Computed values

At the r²SCAN level, a sheet of Sn2S3Se (remark: doubtful) shows a CBM depth below vacuum of 5.11 eV.

At the PBEsol level, PdPtAl4 in R-3m (at 7.5 GPa) shows a DOS near EF (about ±0.2 eV) of 0.382 states/eV per atom.

According to HSEsol, ordered Mg0.4Cd0.2Zn0.4S in Imm2, No. 44 has a calculated bandgap energy of 3.10 eV.

At the HSE06@PBE level, GeO2 in Fddd, No. 70 shows a calculated bandgap energy of 5.21 eV. In the lab, GeO2 (amorphous) shows an optical gap of 5.63 eV.

At the PBEsol level, Cd2SnMgO4 in Pmm2, No. 25 shows a calculated Eg^dir of 1.661 eV.

According to PBEsol, galena (PbS) in Fm-3m, No. 225 has an electron effective mass of 0.14 m_e. Experiment gives it an electron mass of 0.16 m_e (halite, density-of-states).

At the GLLB-SC level, Al2InGaO6 in R3 shows an electron effective mass of 0.36 m_e.

At the LDA level, ZrSiC2 in P3m1 (remark: doubtful) shows an electron effective mass of 0.48 m_e.

According to PBE, chalcopyrite ZnGeAs2 in I-42d, No. 122 (uniaxially strained by -3% along [001], zero transverse strain) has a softest optical mode frequency at q = 0 (negative if unstable) of 62.99 cm^-1.

At the HSE06@PBE level, Sn2CO6 in C222, No. 21 (pressure: 12 GPa) shows a calculated bandgap energy of 3.14 eV.

At the optB88-vdW level, WSeTe in P6_3mc, No. 186 shows a directionally averaged hole effective mass (harmonic mean) of 0.948 m_e.

According to MACE-MPA-0+D3(BJ) (machine-learned potential), YSc2InN4 in R3m (-1.2% biaxial strain in the (0001) plane) has an elastic strain energy of 4.816 meV per atom and a mean in-plane normal stress in the tension-positive convention of -5.307 GPa.

According to AM05, Sc2In in P6_3/mmc, No. 194 has a formation energy per atom of -0.41 eV per atom.

According to revPBE+D3(BJ), K3Ca2Cl7 in I4/mmm, No. 139 has a directionally averaged hole effective mass (harmonic mean) of 2.271 m_e.

At the PW91 level, epsilon-ZrH2 (pressure: 4 GPa) shows a volume of 9.0 Å^3/atom. Experimentally, ZrH2 (I4/mmm) at ambient pressure has a volume of 9.13 Å³/atom (diffraction).

At the PBE+D3(BJ) level, Pb5C4Ge in R3m shows a DOS near EF (about ±0.2 eV) of 0.188 states/eV per atom.

According to PBEsol, ordered Ga0.25Al0.75N in Pm, No. 6 (+2% (010) biaxial strain, out-of-plane dimension fixed) (remark: without LO-TO splitting) has a highest Γ-point phonon frequency of 693 cm^-1.

According to r²SCAN, TaNbO5 in Pmc21 has a volume of 17.2 Å^3/atom.

According to SevenNet-l3i5 (machine-learned potential), Nb2WVO8 in Cmm2, No. 35 (biaxially strained by -1.5% in the (001) plane) has a volume of 12.0 Å^3/atom.

At the r²SCAN+SOC level, YAl2N3 in P21/m shows a formation energy per atom of -1.40 eV per atom.

At the MACE-MPA-0 (machine-learned potential) level, ordered PbS0.5Se0.5 in R-3m, No. 166 (pressure: 2 GPa) shows a softest optical mode frequency at q = 0 (negative if unstable) of 51.10 cm^-1.

According to SevenNet-l3i5 (machine-learned potential), Al3PAs2 in I-4m2 has an elastic modulus C44 of 45.87 GPa, a polycrystalline Poisson's ratio ν (Hill average) of 0.300, an estimated Vickers hardness (empirical correlation) of 5.213 GPa, a polycrystalline longitudinal sound velocity of 6.122 km/s, a S-wave velocity of the polycrystalline material of 3.273 km/s and a Debye temperature from elastic constants of 385.6 K.

According to PBE+U+D4, Rb2AuCuO2 in C2/m, No. 12 has a softest optical mode frequency at q = 0 (negative if unstable) of 34.96 cm^-1.

At the MACE-MPA-0 (machine-learned potential) level, CsW2O6 in Fd-3m, No. 227 (+3% (001) biaxial strain, out-of-plane dimension fixed) shows an elastic strain energy of 20.84 meV per atom and a mean in-plane normal stress in the tension-positive convention of 6.596 GPa.

At the PET-MAD-S 1.6 (machine-learned potential) level, ordered Sn0.25Ge0.75 in P6_3mc, No. 186 shows a formation energy per atom of 0.06 eV per atom.

According to PBEsol, Na5MnO5 in C2/c, No. 15 (ferromagnetic configuration) has a maximum site-projected spin moment of 1.793 μB.

According to vdW-DF-cx, a nanosheet of HfSnS2Se2 has an E_vac − EF of 5.96 eV.

According to WC, ordered NiSi0.5Ge0.5 in Pmc2_1, No. 26 has a DOS near EF (about ±0.2 eV) of 0.275 states/eV per atom.

At the PBE level, SrAl2NbO6 in P4/mmm shows a DOS near EF (about ±0.2 eV) of 0.216 states/eV per atom.

According to rev-vdW-DF2, LiAuTaCl6 in R3, No. 146 (uniaxially strained by -3% along [1-100], zero transverse strain) (remark: doubtful: the average over energy may be far from the value at the Fermi level itself, and can even change the other way) has a DOS near EF (about ±0.2 eV) of 0.629 states/eV per atom.

At the GFN1-xTB (tight binding) level, Ga4Al2P3As3 in P3m1 shows an elastic modulus C44 of 23.87 GPa, a polycrystalline Poisson's ratio ν (Hill average) of 0.272, an estimated Vickers hardness (empirical correlation) of 4.754 GPa, a polycrystalline longitudinal sound velocity of 5.029 km/s, a S-wave velocity of the polycrystalline material of 2.813 km/s and a Debye temperature from elastic constants of 329.6 K.

At the MACE-MPA-0 (machine-learned potential) level, CeTi2Ga2Sb in P4mm, No. 99 shows a softest optical mode frequency at q = 0 (negative if unstable) of 53.42 cm^-1.